Compound & Space group & System & Functional & Remark & Result & experimental value \\
\hline
ZnSnO₃ & R32 & - & SevenNet-l3i5 (machine-learned potential) & - & wavenumber of the lowest-lying optical phonon at the Brillouin zone centre (negative if imaginary) 80.46 1/cm & - \\
C40 NbSi2 & P6422 & -2.4% biaxial strain in the (0001) plane & DFT (r2SCAN) & - & lattice parameter a 4.678 angstrom; c-axis lattice parameter 6.630 angstrom; volumetric mass density 5.909 g/cm3; mean NN distance 2.576 angstrom; minimum first-shell coordination distance d_min of Si 2.560 angstrom; distance from silicon to the furthest atom in its first coordination sphere 3.291 angstrom & unstrained NbSi2 (CrSi2 type, P6422): a = 4.797, c = 6.592 Å; unstrained NbSi2 (hexagonal, P6222): density 5.7 g/cm³ (298 K) \\
Sr₂CuO₃ & Immm & under uniaxial strain of -0.75% in the [010] direction & SevenNet-0 (machine-learned potential) & - & volume 15 Å3/atom & unstrained Sr2CuO3 (Immm): volume 14.54 Å³/atom (diffraction) \\
Cd3ZnTe4 & Cm & +3% biaxial strain in the (001) plane, other dimensions held & DFT (LDA) & - & m_e* 0.05 m₀ & - \\
cubic ZrO2 & Fm-3m & at 1.5 GPa & RPBE & - & hole eff. mass (directional harmonic avg.) 0.714 m₀ & - \\
Ni₄Cu₃Al₇ & P3m1 & - & DFT (LDA) & - & density of states within about 0.4 eV of the Fermi energy 0.689 states/eV per atom; DOS spin polarization near E_F -25.56 %; highest spin magnetic moment among all atomic sites 0.590 μ_B & - \\
PdFe₅ & P-6m2 & constrained to the PdNi₅ lattice & DFT-PBEsol & - & calculated VBM–CBM gap 0.0 eV & - \\
YScGa4N6 & Cm & -0.8% biaxial strain in the (100) plane & B3LYP & - & calculated E_g (direct) 4.376 eV & - \\
PbSi₅N₈ & R-3m & - & DFT (r2SCAN) & - & calculated VBM–CBM gap 1.5 eV & - \\
CuInI4 & R-3m & +1.5% biaxial strain in the (0001) plane & PBE+D3(BJ) & - & lattice parameter a 4.148 angstrom; c-axis lattice parameter 77.46 angstrom; volumetric mass density 5.922 g/cm3; mean NN distance 2.946 angstrom; minimum first-shell coordination distance d_min of In 3.067 angstrom; distance from indium to the furthest atom in its first coordination sphere 3.070 angstrom & - \\
AlN & - & (0001) in-plane biaxial strain of -0.5% & HSE06@PBE & - & calculated E_g (direct) 5.649 eV & unstrained AlN (2H, P63mc): band gap 6.2 eV (300 K) \\
ordered Zn₀.₅Hg₀.₅S₀.₅Se₀.₅ & Pmm2 & (001) in-plane biaxial strain of -3% & DFT-PBEsol & - & volume 23 Å3/atom & - \\
Zr₄O₇Se & Pmm2 & - & HSE03 & - & calculated E_g (direct) 1.836 eV & - \\
Re₂Si & P6₃/mmc & - & MACE-MPA-0 (machine-learned potential) & without LO-TO splitting & ω_max(Γ) 298 1/cm & - \\
PtPdSi & Amm2 & (001) in-plane biaxial strain of +0.8% & PET-MAD-S 1.6 (machine-learned potential) & - & elastic strain energy 0.913 meV per atom; mean biaxial stress (tension positive) 1.284 GPa & - \\
RbPb2I5 & I4/mcm & at 4 GPa & PBE0@PBE & - & calculated E_g (direct) 3.001 eV & - \\
Fe₂CoPt₅ & P4/mmm & - & PET-OMat-S (machine-learned potential) & - & shear modulus (VRH average) 90.63 GPa; E_VRH 231.7 GPa; C11 336.5 GPa; C12 66.18 GPa; C13 128.5 GPa; C33 248.2 GPa & - \\
beta-Si₃N₄ & - & - & DFT-PBEsol & - & volume 11 Å3/atom & volume 10.39 Å³/atom (200 K, diffraction) \\
Mn₃InN & Pm-3m & - & DFT-PBEsol & doubtful & formation energy -0.2 eV atom⁻¹ & - \\
TiSiC₂ & P6₃mc & - & DFT (r2SCAN) & - & formation energy -0.2 eV atom⁻¹ & - \\
ordered Hf₀.₇₅Ti₀.₂₅N & Pm-3m & (001) in-plane biaxial strain of +3%, no out-of-plane cell relaxation & DFT (r2SCAN) & - & density of states within about 0.2 eV of the Fermi energy 0.405 states/eV per atom; elastic strain energy 39.10 meV per atom; mean biaxial stress (tension positive) 17.82 GPa & - \\
alpha-SnS & Pnma & - & r2SCAN+rVV10 & - & calculated E_g (direct) 1.326 eV & smallest direct gap 1.3 eV (alpha-SnS, orthorhombic Pnma, single crystal, 300 K, spectroscopic ellipsometry) \\
ordered Mg₀.₅Zn₀.₅O & P4/mmm & (001) in-plane biaxial strain of -1.5% & DFT-PBEsol & - & lattice parameter a 2.959 angstrom; c-axis lattice parameter 4.296 angstrom; volumetric mass density 5.372 g/cm3; mean NN distance 2.092 angstrom; minimum first-shell coordination distance d_min of Mg 2.092 angstrom; distance from magnesium to the furthest atom in its first coordination sphere 2.148 angstrom & - \\
BiOI & - & 2D slab, +3% uniaxial strain along the shortest lattice vector & PBE0@PBE & - & EA 4.2 eV & - \\